Simulation summary

compound; symmetry; functional; result; experiment
AgCeP4O12; No. 14; HSE06; calculated minimum direct energy gap 4.31 eV; -
UAgK2Cl8; No. 10; HSE06; calculated minimum direct energy gap 2.00 eV; -
Bi3Ag2LiS6; No. 12; HSE06; "calculated minimum direct energy gap 1.88 eV; calculated band gap with SOC 0.75 eV; calculated lowest direct bandgap including spin-orbit interaction 1.35 eV"; -
rhombohedral double perovskite TaBiBa2O6; -; HSE06; "calculated minimum direct energy gap 3.65 eV; calculated band gap with SOC 2.98 eV; calculated lowest direct bandgap including spin-orbit interaction 3.01 eV"; TaBiBa2O6 (R-3): band gap 3.2 eV (film, 40 nm, optical absorption)
K2CaCdAs2; P-4m2; HSE06; "calculated minimum direct energy gap 1.40 eV; calculated band gap with SOC 1.31 eV"; -
FeMg2O3; No. 2; HSE06; calculated minimum direct energy gap 3.45 eV; -
KRb2SbBr6; No. 14; r2SCAN+rVV10; "calculated minimum direct energy gap 3.34 eV; calculated band gap with SOC 3.08 eV"; -
C7H10I2N2OSe; No. 2; HSE06; "calculated minimum direct energy gap 2.97 eV; calculated band gap with SOC 2.78 eV; calculated lowest direct bandgap including spin-orbit interaction 2.78 eV"; -